First-principles data

At the HSE level, dinickel germanide (space group #194) (-0.5% equibiaxial strain in (11-20)) shows a D(E) averaged from about 0.2 eV below to about 0.2 eV above E_F of 0.414 states/eV per atom, a strain energy E_s of 0.443 meV per atom and a mean in-plane stress (negative in compression) of -1.157 GPa. According to rSCAN, AlB2N3 (space group #44) (at 6 GPa) has an average volume per atom of 7.1 A^3/atom. At the r²SCAN level, Be2Si2BiSb3 (space group #5) shows an average electron effective mass of 0.31 m_e. At the AM05+SOC level, MgLaCu2 (space group P63/mmc) shows a D(E) averaged from about 0.2 eV below to about 0.2 eV above E_F of 0.747 states/eV per atom. At the MACE-MPA-0 (machine-learned potential) level, intermetallic W4Mo3 (space group #166) shows an average volume per atom of 15.9 A^3/atom. At the GGA-PBEsol level, HfPt2 (space group Fmmm) shows a D(E) averaged from about 0.4 eV below to about 0.4 eV above E_F of 0.650 states/eV per atom. At the SCAN0 level, Ga2CdSe2Te2 (space group #5) shows a calculated band gap E_g of 2.75 eV. At the PET-OMat-S (machine-learned potential) level, magnesium boron nitride (space group #123) ((001) biaxial strain, ε_∥ = +3%, ε_⊥ = 0) shows a strain energy E_s of 15.37 meV per atom and a mean in-plane stress (negative in compression) of 6.963 GPa. According to HSE, AgZn2Ga (space group R3m) (+3.38% shear strain between [1-100] and [11-20]) has a D(E) averaged from about 0.2 eV below to about 0.2 eV above E_F of 0.274 states/eV per atom, an average band velocity magnitude at E_F of 10.16 10⁵ m/s, a strain energy E_s of 1.247 meV per atom and a shear stress of 0.473 GPa. At the GGA-PBEsol level, Sc4HgAs4Se (space group #160) (remark: doubtful) shows an average electron effective mass of 2.33 m_e. Experimentally, unstrained V2O5 (Pmmn) has a smallest direct gap of 2.3 eV (powder, diffuse reflectance). According to PBEsol0, orthorhombic vanadium pentoxide (space group #59) (+1.5% equibiaxial strain in (100)) has a calculated lowest direct bandgap of 4.539 eV. At the HSE level, intermetallic YZrSn (space group #129) shows an incompressibility of 80 GPa. At the HSE03 level, Ba3P2O2Te6 (space group #164) shows a calculated lowest direct bandgap of 0.277 eV. At the MACE-MPA-0 (machine-learned potential) level, the lanthanum nickel nitride La2NiN2 (space group #139) shows a lowest zone-center optical phonon frequency (negative if imaginary) of 92.94 cm^-1. According to GGA-PBEsol, ordered Hf0.5Ti0.5Fe2 (space group #216) (remark: doubtful) has a magnetic moment of 0.94 μ_B/atom. According to r²SCAN, Li6As2O6SeS (space group #146) has an average volume per atom of 14.5 A^3/atom.